LiLaSb2 in P4/nmm / DFT (PBEsol) / lattice constant a: 4.341 Å / lattice constant c: 10.87 Å / density: 6.314 g/cm³ / mean distance to the nearest neighbour: 2.976 Å / shortest distance between two atoms: 2.786 Å
ordered PbS0.5Te0.5 in C2/m / DFT (PBEsol) / lattice constant a: 7.507 Å / lattice constant b: 13.22 Å / lattice constant c: 7.538 Å / density: 8.118 g/cm³ / mean distance to the nearest neighbour: 2.975 Å / β of the conventional cell: 109.6 °
WMoSeTe3 in P3m1 / rev-vdW-DF2 / lattice constant a: 3.477 Å / lattice constant c: 13.82 Å
ordered Ge0.5Si0.5O2 in Cmmm / DFT (PBE) / lattice constant a: 6.129 Å / lattice constant b: 6.203 Å / lattice constant c: 2.798 Å / density: 5.142 g/cm³ / mean distance to the nearest neighbour: 1.823 Å / shortest distance between two atoms: 1.808 Å
Na2In3Pb3 in Pmmm / DFT (PBE) / lattice constant a: 4.880 Å / lattice constant b: 4.901 Å / lattice constant c: 9.506 Å / density: 7.392 g/cm³ / mean distance to the nearest neighbour: 3.397 Å / mean distance from Pb to its 12 nearest neighbours: 3.430 Å
Pd2Si in P31m, zinc on the palladium site (4-fold site), substitution level 1/18 / DFT (PBEsol) / lattice constant a: 6.521 Å / lattice constant c: 3.393 Å / mean distance from the doped site to its 4 nearest neighbours: 2.545 Å / change in volume per atom: 0.128 %
Mn2InB2 in Cmmm / DFT (PBEsol) / lattice constant a: 2.864 Å / lattice constant b: 12.42 Å / lattice constant c: 2.873 Å / density: 8.004 g/cm³ / mean distance to the nearest neighbour: 2.064 Å / mean distance from Mn to its 6 nearest neighbours: 2.126 Å
Nb3AsP2 in C2, germanium on the phosphorus site (site 2 of 3), substitution level 1/12 / r2SCAN meta-GGA / lattice constant a: 4.793 Å / lattice constant b: 11.57 Å / lattice constant c: 7.565 Å / mean distance from the doped site to its 6 nearest neighbours: 2.607 Å / change in volume per atom: 0.534 %
WMoS3Se in Cm / r2SCAN+D3(BJ) / lattice constant a: 25.73 Å / lattice constant b: 3.202 Å / lattice constant c: 5.542 Å / density: 6.776 g/cm³ / mean distance to the nearest neighbour: 2.420 Å / β of the conventional cell: 102.3 °
ordered CdSe0.75Te0.25 in P3m1, iodine on the selenium site (site 1 of 3), 1-in-12 doping, with +2.4% equibiaxial strain parallel to (0001) / DFT (PBE) / lattice constant a: 4.568 Å / lattice constant c: 14.56 Å / mean distance from the doped site to its 4 nearest neighbours: 3.101 Å / change in volume per atom: 1.812 %
BiSbSe2Te in R-3m / PBE+D3(BJ) / lattice constant a: 4.168 Å / lattice constant c: 57.57 Å / density: 7.089 g/cm³ / mean distance to the nearest neighbour: 2.907 Å / mean spacing of the layers: 9.595 Å
Ga4N3P in P3m1 / DFT (PBE) / lattice constant a: 3.370 Å / lattice constant c: 11.21 Å
BaSn5 in P6/mmm, Sr substituting for Ba, 25% Sr / r2SCAN meta-GGA / lattice constant a: 5.411 Å / lattice constant c: 7.125 Å / mean distance from the doped site to its 14 nearest neighbours: 3.701 Å / change in volume per atom: -1.090 %
TiVSi2 in Immm / DFT (PBEsol) / lattice constant a: 3.415 Å / lattice constant b: 4.230 Å / lattice constant c: 7.428 Å / density: 4.798 g/cm³ / mean distance to the nearest neighbour: 2.515 Å / shortest distance between two atoms: 2.508 Å
MgF2 in Imma, zinc on the magnesium site, substitution level 1/8 / DFT (PBE) / lattice constant a: 3.920 Å / lattice constant b: 6.413 Å / lattice constant c: 8.979 Å / mean distance from the doped site to its 5 nearest neighbours: 2.009 Å / change in volume per atom: 0.985 %
MgZn3O4 in P3m1, N substituting for O (site 1 of 4), 1 in 16 / DFT (PBE) / lattice constant a: 3.288 Å / lattice constant c: 10.56 Å / mean distance from the doped site to its 4 nearest neighbours: 1.987 Å / change in volume per atom: 0.117 %
Y2PF3 in Cmmm, silicon on the phosphorus site, substitution level 1/4 / r2SCAN meta-GGA / lattice constant a: 7.971 Å / lattice constant b: 8.613 Å / lattice constant c: 4.260 Å / mean distance from the doped site to its 4 nearest neighbours: 2.853 Å / change in volume per atom: 2.040 %
LuAlO3 in R3c / DFT (PBE) / lattice constant a: 5.267 Å / lattice constant c: 12.98 Å / density: 7.985 g/cm³ / mean distance to the nearest neighbour: 1.957 Å / mean distance from Al to its 6 nearest neighbours: 1.922 Å [experiment: LuAlO3 (perovskite, Pnma): density 8.3 g/cm³ (single crystal, Ce-activated)]
orthorhombic perovskite BaZrS3 / DFT (PBEsol) / lattice constant a: 7.074 Å / lattice constant b: 9.919 Å / lattice constant c: 6.938 Å [experiment: a = 7.056, b = 9.962, c = 6.996 Å (distorted perovskite (GdFeO3 type), single crystal, 100 K, Pnma setting, single-crystal X-ray diffraction, on the paper's own axes)]
Na2PdC2 in P-3m1, silver on the palladium site, substitution level 1/6 / r2SCAN meta-GGA / lattice constant a: 4.437 Å / lattice constant c: 5.254 Å / mean distance from the doped site to its 2 nearest neighbours: 2.017 Å / change in volume per atom: 0.282 %
TiSnO4 in F-43m, Ga substituting for Ti, 1 in 4 / DFT (PBEsol) / lattice constant a: 8.609 Å / mean distance from the doped site to its 4 nearest neighbours: 1.804 Å / change in volume per atom: 0.041 %
ZrNBr, nanosheet / DFT (PBEsol) / lattice constant a: 3.624 Å / height between the outermost atoms: 6.512 Å
TaWSi4 in Cmmm / DFT (PBEsol) / lattice constant a: 4.567 Å / lattice constant b: 7.966 Å / lattice constant c: 4.568 Å / density: 9.533 g/cm³ / mean distance to the nearest neighbour: 2.641 Å / shortest distance between two atoms: 2.640 Å
TeSeO6 in C2 / r2SCAN+D3(BJ) / lattice constant a: 4.960 Å / lattice constant b: 8.585 Å / lattice constant c: 4.959 Å / density: 5.040 g/cm³ / mean distance to the nearest neighbour: 1.832 Å / β of the conventional cell: 109.3 °
In3AlN4 in Cm, O substituting for N (site 3 of 4), 1 in 16 / DFT (PBEsol) / lattice constant a: 12.63 Å / lattice constant b: 3.417 Å / lattice constant c: 5.959 Å / mean distance from the doped site to its 4 nearest neighbours: 2.163 Å / change in volume per atom: 0.642 %
CdZn3S2Se2 in P3m1 / DFT (PBE) / lattice constant a: 4.026 Å / lattice constant c: 13.23 Å
ScHf2C3 in P-3m1 / DFT (PBEsol) / lattice constant a: 3.268 Å / lattice constant c: 8.001 Å / density: 9.830 g/cm³ / mean distance to the nearest neighbour: 2.293 Å / shortest distance between two atoms: 2.276 Å
ordered Ta0.5Nb0.5N in Pmc21 / DFT (PBE) / lattice constant a: 3.203 Å / lattice constant b: 5.726 Å / lattice constant c: 5.679 Å / density: 9.624 g/cm³ / mean distance to the nearest neighbour: 2.054 Å / shortest distance between two atoms: 2.018 Å
marcasite FeTe2 in Pnnm, cobalt on the iron site, Co doping level: 12.5% / DFT (PBE) (remark: doubtful) / lattice constant a: 5.273 Å / lattice constant b: 6.257 Å / lattice constant c: 3.896 Å / mean distance from the doped site to its 6 nearest neighbours: 2.584 Å / change in volume per atom: 0.473 %
TiSi, (100)-cut slab, roughly 7 angstroms thick / DFT (PBE) / lattice constant a: 3.810 Å / lattice constant b: 4.192 Å / mean distance to the nearest neighbour: 2.639 Å / height between the outermost atoms: 5.532 Å
SrPtAs in P63/mmc / DFT-LDA / lattice constant a: 4.213 Å / lattice constant c: 8.775 Å / density: 8.805 g/cm³ / mean distance to the nearest neighbour: 2.714 Å / shortest distance between two atoms: 2.433 Å [experiment: a = 4.244, c = 8.989 Å (powder X-ray diffraction)]
ordered Mg0.2Zn0.8O in R3m, nitrogen on the oxygen site (site 4 of 5), N doping level: 20% / DFT (PBEsol) / lattice constant a: 3.218 Å / lattice constant c: 40.30 Å / mean distance from the doped site to its 4 nearest neighbours: 2.015 Å / change in volume per atom: 1.690 %